First-principles data

[hybrid DFT (HSE06)] Y8C2BiSb3 (Amm2): volume = 25.8 Å³ per atom
[rVV10] HgTeCl (P-1, triclinic): volume = 32.4 Å³ per atom
[PET-OMat-S (machine-learned potential)] Rh4PtAl5 (P4/mmm): volume = 13.8 Å³ per atom
[hybrid DFT (HSE06)] BaSrMgSi₂O₇ (P2₁, monoclinic): volume = 14.6 Å³ per atom
[hybrid DFT (HSE06)] PtGeSe (Pca2₁, orthorhombic): volume = 18.3 Å³ per atom; vs measured: volume 18.24 Å³/atom (diffraction)
[Stillinger-Weber (force field)] Cd₄S₃Te (Cm, monoclinic): volume = 26.9 Å³ per atom
[DFT-PBEsol] CdHg2SSe2 (Cmc21): volume = 27.6 Å³ per atom
[DFT-PBEsol] Mn4CoCu3Zn8 (Fmmm): volume = 12.5 Å³ per atom
[r²SCAN+rVV10] Sn₈Te₅S₃ (Cm, monoclinic): volume = 29.9 Å³ per atom
[PET-OMat-S (machine-learned potential)] RbNaHg₂Br₆ (R-3, rhombohedral): volume = 39.0 Å³ per atom
[DFT (r2SCAN)] Fe5GaAl4 (P4/mmm) (remark: doubtful: it relaxed to a cell whose proportions differ from the given one's by over 8%): volume = 12.7 Å³ per atom
[hybrid DFT (HSE06)] germanium (C2/m, monoclinic): volume = 19.2 Å³ per atom; vs measured: Ge (Fd-3m): volume 22.63 Å³/atom (diffraction)
[DFT (r2SCAN)] TiSiC₂ (P-4m2, tetragonal): volume = 11.7 Å³ per atom
[DFT-PBEsol] Cu₈SnGe (P422, tetragonal): volume = 13.8 Å³ per atom
[PET-OMat-S (machine-learned potential)] ZrAuIn (P-62m, hexagonal): volume = 21.0 Å³ per atom
[DFT (r2SCAN)] Sc₅AuAl₄ (P4/mmm, tetragonal): volume = 19.3 Å³ per atom
[DFT-PBEsol] Ba₂Cu₄Zn₅ (C2/m, monoclinic): volume = 19.6 Å³ per atom
[DFT (r2SCAN)] Nb₂VW (Fm-3m, cubic): volume = 16.3 Å³ per atom
[DFT (r2SCAN)] BaZnO2 (Pnma): volume = 16.3 Å³ per atom; vs measured: BaZnO2 (P3121): volume 17.00 Å³/atom (diffraction)
[PET-MAD-S 1.6 (machine-learned potential)] TiMo₂ (P-3m1, trigonal): volume = 15.8 Å³ per atom
[DFT (r2SCAN)] Ba₂Se₃ (P-1, triclinic): volume = 34.3 Å³ per atom
[DFT-PBEsol] NiAgAl3 (R3m): volume = 14.8 Å³ per atom
[SevenNet-0 (machine-learned potential)] Hf₂RuAl₃ (P6₃/mmc, hexagonal): volume = 16.8 Å³ per atom
[hybrid DFT (HSE06)] LaPt₃Au (Imm2, orthorhombic): volume = 19.7 Å³ per atom
[DFT-PBEsol] Mg₈ScPt₆ (R-3, rhombohedral): volume = 18.5 Å³ per atom
[DFT (r2SCAN)] Ta₇Mo (I4/mmm, tetragonal): volume = 17.7 Å³ per atom
[MACE-MPA-0 (machine-learned potential)] SiGe (C2/m, monoclinic): volume = 21.7 Å³ per atom
[DFT-PBEsol] AlHfNbO6 (P42nm): volume = 11.0 Å³ per atom
[EAM (force field)] Fe3Co3Pt (I4mm) (remark: doubtful: it relaxed to a cell whose proportions differ from the given one's by over 8%): volume = 11.4 Å³ per atom
[DFT-PBEsol] CaHgBr₂ (R-3m, rhombohedral): volume = 35.0 Å³ per atom
[MACE-MPA-0 (machine-learned potential)] KIrSe2 (R-3m): volume = 23.4 Å³ per atom
[DFT-PBEsol] Mg4Pd5Bi (P4/mmm): volume = 16.6 Å³ per atom